Computed values

Task: estimate the HSE06 result for L12 Pt$_{3}$Ag (+1.6% strain applied along the [001] axis) (remark: without LO-TO splitting).
Answer: top zone-centre optical mode 202 cm^-1

Q: What does r2SCAN give for InGa$_{3}$PSb$_{3}$ (Amm2, no. 38)?
A: The computed electronic band gap is 0.00 eV.

Q: What does PBEsol+DMFT give for MoCuAl$_{4}$ (I4/mmm, no. 139)?
A: The highest long-lived on-site d-electron moment in the paramagnetic (PM) phase is 0.000 μ_B, the largest instantaneous d-shell moment m$_{inst}$ is 1.692 μ_B and the quasiparticle mass enhancement factor m*/m$_{b}$ is 1.034.

Task: estimate the PBEsol result for WMo$_{8}$ (I4/mmm, no. 139) (under biaxial strain of +3.6% in the (100) plane) (remark: without LO-TO splitting).
Answer: top zone-centre optical mode 250 cm^-1

Task: estimate the r2SCAN+SOC result for Ti$_{2}$Au$_{2}$CuZnAl$_{2}$ (P$\bar{4}$m2, no. 115).
Answer: density of electronic states g(E) within roughly 0.2 eV on either side of the Fermi level 0.555 states/eV per atom

Q: What does HSE06 give for B2 TiRu (Pm$\bar{3}$m, no. 221)?
A: The density of electronic states g(E) within roughly 0.2 eV on either side of the Fermi level is 0.162 states/eV per atom and the ⟨v$_{F}$⟩ is 8.207 10⁵ m/s.

Q: What does HSE06 give for Ni$_{2}$PbO$_{4}$ (Fd$\bar{3}$m, no. 227)?
A: The polycrystalline shear modulus in the Voigt-Reuss-Hill approximation is 50.63 GPa, the aggregate Young's modulus Y (VRH) is 138.1 GPa, the single-crystal elastic constant C11 is 203.3 GPa, the single-crystal elastic constant C12 is 151.9 GPa, the single-crystal elastic constant C44 is 79.48 GPa and the highest spin magnetic moment among all atomic sites is 1.734 μ_B.

Q: What does optB88-vdW give for Ru$_{2}$Ni$_{4}$AlGe$_{5}$ (I4/mmm, no. 139)?
A: The density of electronic states g(E) within roughly 0.4 eV on either side of the Fermi level is 0.418 states/eV per atom.

Task: estimate the Stillinger-Weber (force field) result for ordered CdS$_{0.75}$Te$_{0.25}$ (P$\bar{4}$m2, no. 115).
Answer: volume 26.9 Å3/atom

Q: What does PET-MAD-S 1.6+D3(BJ) (machine-learned potential) give for ZnAsS$_{3}$ (C2/m, no. 12) (under biaxial strain of +1% in the (001) plane)?
A: The strain-induced change in total energy is 1.874 meV atom⁻¹ and the ⟨σ$_{∥}$⟩ (tension positive) is 1.423 GPa.

Task: estimate the LDA result for Y$_{2}$AlInI$_{8}$ (P$\bar{1}$, no. 2) (remark: doubtful: the gap is so narrow that the bands may be inverted).
Answer: hole effective mass m$_{h}$* harmonically averaged over directions 0.338 m0

Q: What does HSE06 give for Zr$_{3}$HfCN$_{3}$ (P4mm, no. 99) (remark: doubtful: it includes the strain energy of another functional's geometry)?
A: The E$_{form}$ is -1.66 eV per atom.

Q: What does HSEsol give for Cd3SnSe4 (I-42m)?
A: The volume is 30.1 Å3/atom.

Q: What does PBEsol give for ordered MgS$_{0.25}$Se$_{0.75}$ (Pm$\bar{3}$m, no. 221) (-1.5% strain applied along the [001] axis)?
A: The computed electronic band gap is 1.86 eV.

Q: What does PBEsol give for PbGe$_{9}$ (Cm, no. 8)?
A: The volume is 24.4 Å3/atom.

Task: estimate the SCAN result for ordered Ba$_{0.5}$Sr$_{0.5}$Zn$_{2}$ (P6/mmm, no. 191) (remark: doubtful: it includes the strain energy of another functional's geometry).
Answer: E$_{form}$ -0.24 eV per atom

Q: What does HSE03 give for Sc$_{4}$PSe$_{3}$ (Pm$\bar{3}$m, no. 221) (under biaxial strain of -1% in the (111) plane)?
A: The volume is 19.5 Å3/atom.

Q: What does HISS give for AgZnVO$_{4}$ (I$\bar{4}$, no. 82)?
A: The bulk modulus K is 62 GPa.

Q: What does HSE06 give for Mn$_{2}$B$_{2}$Si (Cmmm, no. 65) (under biaxial strain of -1.6% in the (001) plane)?
A: The density of electronic states g(E) within roughly 0.2 eV on either side of the Fermi level is 0.187 states/eV per atom, the strain-induced change in total energy is 10.20 meV atom⁻¹ and the ⟨σ$_{∥}$⟩ (tension positive) is -12.72 GPa.

Q: What does r2SCAN give for Ba$_{2}$HfOS$_{3}$ (Immm, no. 71) (remark: without LO-TO splitting)?
A: The top zone-centre optical mode is 358 cm^-1.

Task: estimate the r2SCAN result for GaAsO$_{4}$ (C222$_{1}$, no. 20).
Answer: one-third of the trace of the high-frequency dielectric tensor 2.750 and static refractive index n(0) averaged over directions 1.658

Q: What does PET-OMAD-S (machine-learned potential) give for AuSn$_{2}$Sb (R3m, no. 160)?
A: The bulk modulus K is 61 GPa.

When Sr3SiO (Pnma) is measured, the volume is 25.54 Å³/atom (diffraction).
Task: estimate the PBEsol result for Sr$_{3}$SiO (Imma, no. 74).
Answer: volume 25.0 Å3/atom

As measured, unstrained GaAs (F-43m) has a volume of 22.59 Å³/atom (diffraction).
Q: What does Tersoff (force field) give for GaAs (P4$_{2}$/mnm, no. 136) (under biaxial strain of +2.4% in the (001) plane)?
A: The volume is 24.5 Å3/atom.

Task: estimate the LDA result for Zr3Sc2Zn (P4/mmm).
Answer: E$_{form}$ -0.09 eV per atom

Q: What does vdW-DF-cx give for ordered Sn$_{0.375}$Si$_{0.625}$ (P$\bar{4}$3m, no. 215) (remark: without LO-TO splitting)?
A: The top zone-centre optical mode is 420 cm^-1.

Q: What does PBEsol give for HfNbP (P$\bar{6}$2m, no. 189) (remark: without LO-TO splitting)?
A: The top zone-centre optical mode is 424 cm^-1.

Task: estimate the HISS+SOC result for CaLi$_{2}$In (Fm$\bar{3}$m, no. 225) (in the CaAu$_{2}$In lattice).
Answer: computed electronic band gap 0.00 eV

Experiment gives SrTiO3 (cubic perovskite, Pm-3m) a smallest direct gap of 3.77 eV (single crystal, 300 K, spectroscopic ellipsometry).
Q: What does PBEsol give for SrTiO3 (R-3)?
A: The computed minimum direct band gap is 3.733 eV.

Experiment gives Al0.5Ga0.5N (alloy, P63mc) an electronic permittivity of 4.4 (film, in the basal plane, infrared ellipsometry).
Task: estimate the r2SCAN result for AlGaN2 (R3m) (-1.6% biaxial strain in the (0001) plane).
Answer: minimum optical phonon frequency ω$_{min}$ at the Γ point (imaginary modes negative) 116.0 cm^-1, one-third of the trace of the high-frequency dielectric tensor 4.739, static refractive index n(0) averaged over directions 2.177 and signed birefringence (n$_{ε}$ − n$_{ω}$) 0.019

Task: estimate the WC result for BaSn$_{2}$S$_{3}$ (P$\bar{3}$m1, no. 164).
Answer: effective mass of electrons 0.22 m0

Q: What does r2SCAN give for In3Bi2 (P-3m1) (remark: without LO-TO splitting)?
A: The top zone-centre optical mode is 105 cm^-1.